DFT (PBEsol) gives Sc3Au2Zn (No. 123) a N(E) within ~0.2 eV of EF of 0.780 states/eV per atom, a shear modulus (VRH average) of 41.25 GPa, a VRH Young's modulus of 109.2 GPa, an elastic stiffness constant C11 of 137.3 GPa, an elastic stiffness constant C12 of 87.17 GPa and an elastic stiffness constant C13 of 89.39 GPa.
PET-MAD-S 1.6 (machine-learned potential) predicts that RbLi2Bi (No. 166) has a mean atomic volume of 32 Å3/atom.
hybrid DFT (HSE06) gives SrCaMgAsSb (No. 36) a formation enthalpy of -1.1 eV per atom.
DFT (r2SCAN) gives MnCoNi3 (Cm) an a-axis length of 4.397 Å, a unit-cell parameter b of 2.541 Å, a lattice parameter c of 10.19 Å, a D_calc of 8.549 g/cm3, an average nearest-neighbor distance of 2.481 Å and a Mn–neighbour distance averaged over the 12 closest atoms of 2.526 Å.
r2SCAN+D3(BJ)+SOC predicts that VWSe3Te (P3m1) has a magnetic moment per atom of 0.2 Bohr magnetons per atom.
PET-OMAD-S (machine-learned potential) predicts that ScGa6AlN8 (No. 111) has a bulk modulus B of 175 GPa.
DFT (LDA) gives InGa3Sb4Se4 (No. 8) a formation enthalpy of -0.3 eV per atom.
SevenNet-l3i5 (machine-learned potential) predicts that CsRbPtH2 (R3m) (remark: doubtful: it relaxed to a cell whose proportions differ from the given one's by over 8%) has a bulk modulus B of 13 GPa.
PBEsol+DMFT predicts that Mn2GaSi (No. 123) has a max. long-lived d moment (PM state) of 1.795 Bohr magnetons and a largest equal-time local magnetic moment of any d shell of 2.491 Bohr magnetons.
SevenNet-0 (machine-learned potential) predicts that MgTi2Cr (No. 123) has a formation enthalpy of -0.1 eV per atom.
DFT (r2SCAN) gives CaZrBi2 (No. 166) (under uniaxial strain of +2.4% in the [1-100] direction) a mean atomic volume of 30 Å3/atom.
In the lab, AgInTe2 (I-42d) shows a highest zone-centre phonon of 168 cm⁻¹ (far-infrared reflectivity). DFT (r2SCAN) gives AgInTe2 (silver indium telluride) (No. 121) (remark: without LO-TO splitting) a top zone-centre optical mode of 207 cm⁻¹.
DFT (r2SCAN) predicts that GeO (germanium(II) oxide) (No. 225) has a mean atomic volume of 13 Å3/atom.
r2SCAN+SOC gives BaLiSi (No. 194) a mean atomic volume of 29 Å3/atom.
BLYP predicts that Ca2NiAuN (P4/mmm) (remark: doubtful: the average over energy may be far from the value at the Fermi level itself, and can even change the other way) has a N(E) within ~0.2 eV of EF of 0.519 states/eV per atom.
DFT (PBEsol) gives MgHfSiO5 (No. 15) a formation enthalpy of -3.1 eV per atom.
MS0 predicts that Zr2CN (No. 59) has a N(E) within ~0.2 eV of EF of 0.203 states/eV per atom.
TPSS predicts that Mg6GeO8 (No. 225) (at 3 GPa) has a mean atomic volume of 10 Å3/atom.
When unstrained Co0.25Ni0.75 (alloy, fcc, Fm-3m) is measured, the saturation moment per atom is 0.876 μB (298 K). DFT (r2SCAN) gives CoNi3 (No. 166) ((0001)-plane biaxial strain: +2.4%) a magnetic moment per atom of 1.0 Bohr magnetons per atom.
WC predicts that Mg3Zn3S2Se2Te2 (No. 5) has a calculated band gap of 1.4 eV.
In experiments on GeS2 (I-42d), the volume is 22.88 Å³/atom (diffraction). DFT (LDA) predicts that GeS2 (germanium(IV) sulfide) (No. 137) has a mean atomic volume of 21 Å3/atom.
hybrid DFT (HSE06) predicts that TiPtAu (No. 129) has a mean atomic volume of 16 Å3/atom.
WC gives SrMgAg2In2 (No. 164) a N(E) within ~0.2 eV of EF of 0.427 states/eV per atom.
r2SCAN+SOC gives TiZrIn (I4mm) a mean atomic volume of 21 Å3/atom.